DFT results

Crystal  Symmetry  Case  Theory  Remark  Result  lab value
TaMoS₃Se  P3m1  neutral S monovacancy (site 3 of 3), 24-atom supercell, referenced to the pure elements  r2SCAN+rVV10  doubtful: it includes the strain energy of another functional's geometry  E_form 3.0 eV  -
NaMg4Sc  F-43m  neutral Sc-on-Na antisite, 24-atom cell, from the pure elements  PBE  doubtful: it includes the strain energy of another functional's geometry  E_form -0.8 eV  -
VMoCo2Si2  P-4m2  neutral Co-on-V antisite, 24-atom cell  PBE  -  avg. 1NN radial relaxation around the defect (+ outward, − inward) 0.096 Å; max. displacement of host atoms 0.096 Å  -
Ba₄Hf₃ZrS₁₂  P1̄  -  r2SCAN  -  D_calc 5.250 g cm⁻³; average nearest-neighbour interatomic distance 2.650 Å; lattice parameter a 7.012 Å; b-axis lattice constant 7.064 Å; c 9.965 Å; average distance between Zr and its 6 nearest neighbours 2.546 Å  -
ordered W₀.₅Mo₀.₅O₃  Pm  two-dimensional structure, 1-layer  GLLB-SC  -  computed direct gap Eg,dir 3.392 eV  -
SnPb2S3  I4/mmm  (110) surface, 11.9 Å film  PBE  -  valence band maximum below the vacuum level 4.3 eV  -
ordered Mg₀.₄Zn₀.₆O  Cm  -  LDA  -  lattice parameter a 10.55 Å; b-axis lattice constant 3.201 Å; c 7.807 Å  -
Ca3S2Se  P-6m2  (11-20) surface, 10.0 Å film  PBEsol  -  EA 2.5 eV  -
ordered Cd₀.₂Zn₀.₈Se  I4̄m2  -  LDA  doubtful: it includes the strain energy of another functional's geometry  E_form -0.6 eV atom⁻¹  -
(0 1 0) LiAg₂Br₃ surface  Cmmm  8.4 Å slab  WC  -  valence band maximum below the vacuum level 5.0 eV  -
CoAl  R-3m  (10-10) surface, 6.2 Å film  PBEsol  -  E_vac − EF 4.4 eV  -
(1 0 0) ordered NiGe₀.₅Si₀.₅ surface  Pmn2₁  10.2 Å slab  PBE  -  average nearest-neighbour interatomic distance 2.300 Å; separation of the film's two opposite outermost atomic planes 8.620 Å; smallest interatomic separation 2.239 Å  -
TiTaAl₂  C2/m  neutral Al monovacancy (next to 4 Al, 5 Ta and 3 Ti), 36-atom supercell, referenced to the pure elements  LDA  -  E_form 2.9 eV  -
ordered W₀.₅Mo₀.₅Te₂  P2₁/m  substitutional Bi impurity at the W site, site fraction 1/4  rVV10  -  substitution energy 1.8 eV  -
HfTaS2Te2  P2/m  sheet, 1 layer  PBE+D3(BJ)  -  average nearest-neighbour interatomic distance 2.604 Å; vertical height h between the lowest and highest atoms 3.917 Å; lattice parameter a 3.546 Å; b-axis lattice constant 6.234 Å  -
SnPbS₂  -  film, in (110) orientation,, film thickness ~12 Å, {100}-oriented with respect to the parent cubic axes, Hg in place of the outermost Pb  LDA  -  mean density of states in a window of roughly ±0.2 eV centred on EF 0.282 states/eV per atom  -
TiV₃CoPd₃Si₄  Pm  -  PBEsol  -  cell volume per atom 13 Å^3/atom  -
AgCu2  P-3m1  (10-10) surface, 11.7 Å film  LDA  doubtful: it includes the strain energy of another functional's geometry  specific surface energy 1.4 J/m^2  -
Mo3CoB3  Cmcm  -  PBEsol  -  mean density of states in a window of roughly ±0.4 eV centred on EF 0.472 states/eV per atom  -
Mn₂Fe₃Co₃  R3̄m  -  LDA  doubtful: it includes the strain energy of another functional's geometry  E_form 0.1 eV atom⁻¹  -
InVC2  P63mc  -  PBEsol  -  cell volume per atom 14 Å^3/atom  -
TaReSi4  C2/m  (110) surface, 9.0 Å film  PBE  -  E_vac − EF 4.9 eV  -
TiCrBr₆  -  two-dimensional structure  PBEsol  -  largest atomic spin magnetic moment 2.934 μ_B  -
InTe  Fm3̄m  -  LDA  -  K0 53 GPa  bulk modulus 69.7 GPa (6-coordinate)
TiSnS3Se  P3m1  neutral Ti vacancy, 24-atom cell  PBE+D3(BJ)  -  avg. 1NN radial relaxation around the defect (+ outward, − inward) 0.027 Å; max. displacement of host atoms 0.138 Å  -
TiVC₂  P4/mmm  substitutional Mn impurity at the Ti site, site fraction 1/8  r2SCAN  doubtful: it includes the strain energy of another functional's geometry  substitution energy 2.5 eV  -
hcp Sc  P63/mmc  (0001) surface, 5.1 Å film  PBE  -  E_vac − EF 3.4 eV  Sc (P63/mmc): work function 3.5 eV
CoNiSi4  P4/mmm  (101) surface, 6.2 Å film  PBE  -  specific surface energy 1.2 J/m^2  -
Au₅Sn  R32  neutral Sn monovacancy, 24-atom cell, Au-rich growth conditions  PBEsol  -  E_form 0.9 eV  -
(0 1 0) NbVO₅ surface  Cm  7.4 Å slab  r2SCAN  -  EA 5.0 eV  -
Ga2PBi  R3m  (11-20) surface, 4.2 Å film  PBE  -  EA 3.6 eV  -
ordered GaAs₀.₇₅P₀.₂₅  P4̄3m  -  PBE  -  polycrystalline P-wave velocity 5.029 km s⁻¹; transverse acoustic velocity vT in polycrystalline form 2.989 km s⁻¹; ΘD (elastic) 346.6 K  -